First-principles data

vdW-DF2 gives an indium dopant on a molybdenum site (InMo) (site 4 of 4) in Mo4S7Te [P3m1, No. 156] (1 in every 12 substituted) (remark: doubtful) a net spin magnetic moment per cell of 0.001 μ_B and a maximum local spin moment of 0.000 μ_B. PBEsol gives PdFe5Pt [Cm, No. 8] a total magnetic moment per atom of 2.05 μ_B/atom. HISS gives BeCN2 (100) [I-4m2, No. 119] (5.9 Å slab) an ionisation energy of 7.32 eV. r2SCAN+rVV10 gives the (100) surface of Ni6SnSe2 [I4mm] (5.5 Å film) a workfunction of 4.72 eV. vdW-DF predicts that Zr3Ti2O5 [C2/m, No. 12] has a calculated energy gap of 0.00 eV. PBEsol gives MgCdHg2Te4 (11-20) [R3m, No. 160] (9.2 Å slab) an electron affinity of 4.07 eV. HSE06 gives a neutral hafnium monovacancy (VHf) in HfNiAuAl [P-3m1, No. 164] (cell size N_atoms = 32) a N(E) within ~0.4 eV of EF of 0.312 states/eV per atom. LDA gives Ca2CdSbBr3 [P4/mmm, No. 123] (remark: doubtful: the cell and its end members may not have kept one structure) an alloy formation enthalpy from the Pm-3m parent compounds Ca3SbBr3 and Cd3SbBr3 of -3.818 meV/atom. optB88-vdW predicts that Ti4AlC2S [P-6m2] has a N(E) within ~0.4 eV of EF of 0.361 states/eV per atom. r2SCAN+rVV10 predicts that a neutral carbon interstitial (C_i) in K2FeC4O4 [Fddd, No. 70] (pure-element reservoirs, 44-atom supercell) has a formation enthalpy of 2.70 eV. r2SCAN gives a (110) thin film of Ta4WMo (thickness ~9 Å, Fe replacing the outermost W atoms) a workfunction of 4.54 eV. SOGGA11 predicts that Hg8MgCdSe8Te2 [C2] has a hole effective mass (harmonic mean over directions) of 0.151 m_0 and an alloy formation enthalpy from the Imm2 parent compounds Hg4CdSe4Te and Hg4MgSe4Te of 0.093 meV/atom. HSE06 gives CaO2 [Pna21, No. 33] a calculated energy gap of 5.90 eV. r2SCAN gives a tellurium dopant on an oxygen site (TeO) in ZnO (1 in every 24 substituted) an energy of substitution of 4.52 eV. r2SCAN gives a carbon dopant on an oxygen site (CO) in SrRu2O6 [P-31m, No. 162] (doped with 16.7% carbon) a calculated widest band gap in the vicinity of the Fermi level of 0.470 eV. In the lab, undoped SrRu2O6 (P-31m) shows a band gap of 0.4 eV (single crystal, 10 K, Ru L3 RIXS). HSE06 gives an antimony dopant on a silicon site (SbSi) in BaAu2SiSe4 [I222, No. 23] (1 in every 4 substituted) (remark: doubtful: a missing or small moment may come from starting with too little spin, or none) a calculated widest band gap in the vicinity of the Fermi level of 0.941 eV and a calculated occupied-unoccupied gap of 0.000 eV. r2SCAN gives a sulfur dopant on a selenium site (SSe) in Pd3Tl2Se2 [R-3m, No. 166] (1 in every 8 substituted) an energy of substitution of -0.10 eV. PBEsol gives TiNbSi4 [C2/m, No. 12] (remark: without LO-TO splitting) a highest phonon wavenumber at q = 0 (without LO–TO splitting) of 465 1/cm. r2SCAN predicts that a silver dopant on a zinc site (AgZn) (6-fold site) in tetragonal Zn2TiO4 (1 in every 8 substituted) has an energy of substitution of 3.79 eV. r2SCAN+D3(BJ) predicts that the (100) surface of CaMgPt2Al [I-4m2] (12.3 Å film) has a N(E) within ~0.2 eV of EF of 0.371 states/eV per atom. PBEsol predicts that CdSnZn2Te4 [I-4, No. 82] has a frequency of the lowest Γ-point optical mode (negative values denote imaginary frequencies) of 25.06 1/cm. r2SCAN gives a neutral zirconium monovacancy (VZr) in ZrNbB2 [Amm2, No. 38] (cell size N_atoms = 28) an average outward displacement of the defect's nearest neighbors of 0.033 Å and a max. displacement of host atoms of 0.075 Å. r2SCAN gives a carbon dopant on a nitrogen site (CN) (4-fold site) in Li4Ca3Si2N6 [C2/m, No. 12] (1 in every 12 substituted) a net spin magnetic moment per cell of 1 μ_B and a maximum local spin moment of 0.392 μ_B. LDA predicts that S substituting for Se (3-fold site) in In3Se4 [R-3m] (1 in 16) (remark: doubtful: it includes the strain energy of another functional's geometry) has an energy of substitution of -0.27 eV.